According to PBEsol, ZrO2 (space group Pca21) (-1.2% uniaxial strain along [001]) has a lattice constant a of 5.272 Å, a lattice constant b of 5.069 Å, a lattice constant c of 5.013 Å, a density of 6.109 g/cm³, a mean distance to the nearest neighbour of 2.066 Å and a shortest distance from O to its first shell of neighbours of 2.037 Å. Experiment gives ZrO2 (Pca21) a = 5.26, b = 5.068, c = 5.077 Å (diffraction, on the paper's own axes). Experiment gives unstrained ZrO2 (monoclinic, P21/c) a density of 5.89 g/cm³ (298 K). According to PBE, As1 In2 Sb1 (space group P-4m2) (under an applied pressure of 6 GPa) has a lattice constant a of 4.377 Å, a lattice constant c of 6.174 Å, a density of 5.985 g/cm³, a mean distance to the nearest neighbour of 2.648 Å, a shortest distance from Sb to its first shell of neighbours of 2.742 Å and a longest distance from Sb to its first shell of neighbours of 2.742 Å. At the PBE level, C1 N5 Ti6 (space group C2/m) (-1.5% (001) biaxial strain) shows a lattice constant a of 9.389 Å, a lattice constant b of 4.192 Å, a lattice constant c of 6.075 Å, a density of 5.398 g/cm³, a mean distance to the nearest neighbour of 2.096 Å and a shortest distance from N to its first shell of neighbours of 2.096 Å. According to PBEsol, Co1 Mn1 Ni2 (space group Pmmm) (-3% [100] uniaxial strain) has a lattice constant a of 2.388 Å, a lattice constant b of 3.562 Å, a lattice constant c of 4.927 Å, a density of 9.162 g/cm³, a mean distance to the nearest neighbour of 2.388 Å and a shortest distance from Co to its first shell of neighbours of 2.388 Å. At the PBE level, S3 Se5 Sn4 (space group Cm) shows a lattice constant a of 13.28 Å, a lattice constant b of 7.603 Å, a lattice constant c of 7.793 Å, a density of 4.993 g/cm³, a mean distance to the nearest neighbour of 2.668 Å and a β of the conventional cell of 125.3 °. At the PBE level, AgBiV4O12 (space group P-1) shows a lattice constant a of 5.670 Å, a lattice constant b of 7.287 Å, a lattice constant c of 7.311 Å, a density of 4.196 g/cm³, a mean distance to the nearest neighbour of 1.792 Å and a shortest distance from V to its first shell of neighbours of 1.629 Å. According to PBE, Er1 Se1 Te1 Tl1 (space group R3m) has a lattice constant a of 4.333 Å, a lattice constant c of 23.67 Å, a density of 7.482 g/cm³ and a mean distance to the nearest neighbour of 3.068 Å. According to PBE, RuAl2 (space group Fddd) has a lattice constant a of 4.737 Å, a lattice constant b of 8.053 Å, a lattice constant c of 8.836 Å, a density of 6.110 g/cm³ and a mean distance to the nearest neighbour of 2.586 Å. In experiments on it, a = 4.716, b = 8.011, c = 8.788 Å (powder, X-ray Rietveld refinement, on the paper's own axes) and the density is 6.206 g/cm³ (X-ray).